Calculations on Ag$_2$MgF$_8$ in I422, #97 with GW (G0W0@PBEsol) yield a threshold energy for strong absorption (10 per micrometer) of 4.410 eV, a reflectance R at λ = 589 nm of 7.701 %, a n at 589 nm of 1.768, a k at 589 nm of 0.000, a n at 193 nm of 2.145 and a k at 193 nm of 0.644.

Calculations on CuAu-ordered copper indium disulfide (+1% uniaxial strain along [110]) with WC yield an average volume per atom of 21 A^3/atom. When unstrained CuInS2 (I-42d) is measured, the volume is 21.20 Å³/atom (diffraction).

With DFT (LDA), we obtain for BiInPd$_3$Ni in P3m1, #156 (remark: doubtful: it includes the strain energy of another functional's geometry) a formation energy of -0.1 eV/atom.

With DFT (PBEsol), we obtain for Al$_3$Sc$_4$N$_7$ in R3m, #160 an average volume per atom of 10 A^3/atom.

With hybrid DFT (HSE06), we obtain for MnNbZn6 in P4/mmm a lowest ω$_{opt}$(Γ) (< 0 if imaginary) of 111.8 1/cm.

Calculations on GaCuSb in I4mm, #107 with DFT (LDA) (remark: doubtful: it includes the strain energy of another functional's geometry) yield a formation energy of 0.2 eV/atom.

Calculations on C$_{10}$H$_6$S$_2$ in P$\bar{1}$, #2 with DFT (r2SCAN) yield a theoretical bandgap energy of 2.6 eV.

Calculations on CdPbSe$_2$ in P3m1, #156 (at 2 GPa) with DFT (r2SCAN) yield a hole effective mass (harmonic mean over directions) of 1.075 m_e.